Simulation summary

CdSe (P63/mmc) | DFT (PBEsol) | cell volume per atom 22.7 Å3/atom; vs observed: CdSe (P63mc): volume 28.05 Å³/atom (diffraction)
face-centered cubic iridium, (001) plane strained biaxially by +3% | DFT (PBEsol) | cell volume per atom 14.6 Å3/atom; vs observed: unstrained Ir (Fm-3m): volume 14.15 Å³/atom (diffraction)
cubic AlCu (P2$_1$3) | PET-OMAD-S (machine-learned potential) | cell volume per atom 13.3 Å3/atom; vs observed: AlCu (C2/m): volume 14.03 Å³/atom (diffraction)
zinc-blende gallium antimonide, uniaxially strained by +2.25% along [111] | DFT (r2SCAN) | cell volume per atom 29.3 Å3/atom
cubic KTO (KTaO$_3$) (Pm$\bar{3}$m), (001) plane strained biaxially by +2.4% | DFT (PBE) | cell volume per atom 13.6 Å3/atom; vs observed: unstrained KTaO3 (Pm-3m): volume 12.69 Å³/atom (298 K, diffraction)
antifluorite dicalcium silicide | DFT (PBEsol) | cell volume per atom 29.8 Å3/atom
PbCl2 (Fm-3m) | rSCAN | cell volume per atom 28.1 Å3/atom; vs observed: PbCl2 (Pnma): volume 25.91 Å³/atom (diffraction)
cubic Mg$_3$S$_4$Zn (P$\bar{4}$3m) | PET-OMAD-S (machine-learned potential) | cell volume per atom 21.7 Å3/atom
α-LiFeO2-type lithium indium oxide | DFT (r2SCAN) | cell volume per atom 10.9 Å3/atom
Y2AsPO8 (I-4m2) | DFT (PBE) | cell volume per atom 12.9 Å3/atom
γ-titanium aluminide (P4/mmm) | DFT (r2SCAN) | cell volume per atom 16.1 Å3/atom
cubic barium (Ba) (Im$\bar{3}$m), under 3 GPa | DFT (PBEsol) | cell volume per atom 45.9 Å3/atom; vs observed: Ba (Im-3m) at ambient pressure: volume 63.44 Å³/atom (300 K, diffraction)
B2 LaMg (Pm$\bar{3}$m), uniaxially strained by +1% along [001] | DFT (LDA) | cell volume per atom 28.8 Å3/atom; vs observed: unstrained LaMg (Pm-3m): volume 31.17 Å³/atom (diffraction)
cubic As$_3$B$_4$N (P$\bar{4}$3m) | PET-MAD-S 1.6 (machine-learned potential) | cell volume per atom 11.5 Å3/atom
tetragonal AsSiW (P4/nmm) | PET-MAD-S 1.6 (machine-learned potential) | cell volume per atom 15.3 Å3/atom
tetragonal AlBGa$_2$N$_4$ (P$\bar{4}$2m), (001) plane strained biaxially by +0.75% | rev-vdW-DF2 | cell volume per atom 9.8 Å3/atom
BN (F-43m) | PET-OMat-S (machine-learned potential) | cell volume per atom 5.9 Å3/atom; vs observed: volume 5.91 Å³/atom (diffraction)
tetragonal Al$_2$AsP (P$\bar{4}$m2), 3/3 SL | PET-OMAD-S (machine-learned potential) | cell volume per atom 21.6 Å3/atom
In (I4/mmm), +3% uniaxial strain along [100] | DFT (r2SCAN) | cell volume per atom 26.4 Å3/atom; vs observed: unstrained In (I4/mmm): volume 26.02 Å³/atom (diffraction)
tetragonal Al$_2$InN$_3$ (I$\bar{4}$m2) | optB88-vdW | cell volume per atom 12.2 Å3/atom
delta-Al$_3$Ni$_2$ (P$\bar{3}$m1), uniaxially strained by +1% along [0001] | PW91 | cell volume per atom 14.0 Å3/atom
fluorite-type lanthanum dihydride, under 2.5 GPa | DFT (r2SCAN) | cell volume per atom 14.6 Å3/atom; vs observed: LaH2 (Fm-3m) at ambient pressure: volume 15.17 Å³/atom (diffraction)
trigonal AlAs$_2$Ga (P3m1) | PBEsol+D3(BJ) | cell volume per atom 22.2 Å3/atom
D022 titanium trialuminide (I4/mmm) | EAM (force field) (remark: doubtful: it relaxed to a cell whose proportions differ from the given one's by over 8%) | cell volume per atom 17.1 Å3/atom